Calculated properties

1. PtAu2Cu9(0001) slab [P-3m1], thickness t = 6.4 Å: DFT (PBEsol) average distance from each atom to its closest neighbor 2.567 Å, film thickness (nucleus to nucleus) 4.430 Å, shortest nearest-neighbor distance 2.553 Å
2. Si2GeC [P-4m2]: DFT (r2SCAN) (remark: doubtful: it includes the strain energy of another functional's geometry) formation energy referenced to the F-43m phases of SiC and SiGe 454.7 meV per atom
3. ordered TiSi0.5Ge0.5 [Cmmm]: DFT (PBE) mean density of states in a window of roughly ±0.4 eV centred on EF 0.653 states/eV per atom
4. ordered In0.2Al0.8P0.6As0.4 [Cm], neutral P-site vacancy (V_P) (site 3 of 3), calculated in a cell of 30 atoms: WC (remark: doubtful) net μ_spin per cell 0.333 Bohr magnetons, maximum site-projected spin moment 0.028 Bohr magnetons
5. Cu2PBr(11-20) slab [R3m], thickness t = 5.5 Å: DFT (PBE) calculated band gap 0.00 eV
6. InAl3N4 [P3m1]: PET-OMat-S (machine-learned potential) E_form -1.00 eV atom⁻¹
7. W2MoSi6 [C222]: DFT-LDA (remark: doubtful: it includes the strain energy of another functional's geometry) E_form -0.42 eV atom⁻¹
8. Si2CSn [Pmn2_1]: PBE+D3(BJ) volume per atom 17.8 Å^3/atom
9. CdHg4S5 [I-4m2]: DFT (PBEsol) lattice parameter a 4.154 Å, c lattice constant 29.24 Å
10. CsMnI3 [P6_3/mmc], neutral I-site vacancy (V_I), calculated in a cell of 30 atoms: DFT (PBE) (remark: doubtful) net μ_spin per cell 0.001 Bohr magnetons, maximum site-projected spin moment 4.273 Bohr magnetons
11. ordered Ge0.5Si0.5O2(0 0 1) slab [P2_1/c], thickness t = 4.7 Å: DFT (PBE) ionization energy 8.19 eV
12. ScHfZr2N [Cmc21]: PET-OMat-S (machine-learned potential) E_form -0.73 eV atom⁻¹
13. InGaO2, Cd substituting for In in a sheet, 25% Cd: DFT (PBE) (remark: doubtful) work function Φ 4.14 eV
14. Ga2Al2N3As [P3m1], neutral Ga-site vacancy (V_Ga) (next to 1 N), calculated in a cell of 32 atoms: DFT (PBE) max. displacement of host atoms 0.360 Å
15. ordered Sn0.125Si0.875C [F-43m]: GFN1-xTB (tight binding) volume per atom 11.5 Å^3/atom
16. ordered Sc0.75In0.25N(0 1 0) slab [C2/m], thickness t = 8.1 Å: DFT (PBE) surface energy σ 2.34 J m⁻²
17. Ga2PAs [P3m1], (11-20) surface, 7.8 Å film: PET-OMAD-S (machine-learned potential) surface energy σ 0.66 J m⁻²
18. Mg2ZnO3 [P-3m1], (11-20) surface, 6.0 Å film: DFT (PBEsol) ionization energy 4.82 eV
19. Mo3ReS4Te4 [Pm], neutral S interstitial (S_i), calculated in a cell of 24 atoms: PBE+D3(BJ) mean density of states in a window of roughly ±0.4 eV centred on EF 0.219 states/eV per atom
20. orthorhombic NiGe: DFT (PBEsol) E_form -0.38 eV atom⁻¹
21. SiSn [Pmma]: DFT (PBE) (remark: doubtful: it includes the strain energy of another functional's geometry) E_form 0.17 eV atom⁻¹
22. CoNiGeSi(0 1 0) slab [Pmn2_1], thickness t = 15.8 Å: DFT (r2SCAN) work function Φ 4.76 eV
23. alpha-AlF3(10-10) slab, thickness t = 5.7 Å: DFT (PBEsol) surface energy σ 0.95 J m⁻²
24. ordered Hf0.5Zr0.5Se0.5S2.5 [Pm]: rev-vdW-DF2 calculated band gap 0.64 eV
25. HfSi3O8 [P2/m], N substituting for O (N_O) (site 2 of 4), with 6.25% nitrogen: DFT (PBEsol) net μ_spin per cell 0.960 Bohr magnetons, maximum site-projected spin moment 0.610 Bohr magnetons
26. ordered Cd0.25Zn0.75Se0.5Te0.5 [Pm], In substituting for Zn (In_Zn) (site 3 of 3), substitution level 1/12: PET-OMat-S (machine-learned potential) substitution energy E_sub 0.73 eV
27. InGa2Al2P5 [Pm]: HSE06@PBE calculated band gap 2.09 eV
28. ZnP2(0 0 1) slab [P4_12_12], thickness t = 4.6 Å: DFT (PBEsol) ionization energy 5.05 eV
29. TiMoSi2 [Pmn2_1]: DFT (PBE) (remark: doubtful: it includes the strain energy of another functional's geometry) E_form -0.51 eV atom⁻¹
30. SnGe2Se3(0 1 0) slab [Cm], thickness t = 8.0 Å: HSEsol calculated direct gap Eg,dir 1.342 eV
31. ordered In0.5Al0.5N(1 0 0) slab [Pna2_1], thickness t = 14.3 Å: PET-OMat-S (machine-learned potential) surface energy σ 1.61 J m⁻²
32. Ag3In [P-6m2]: DFT (PBE) volume per atom 19.5 Å^3/atom; vs experimental value: Ag3In (Pm-3m): volume 17.79 Å³/atom (diffraction)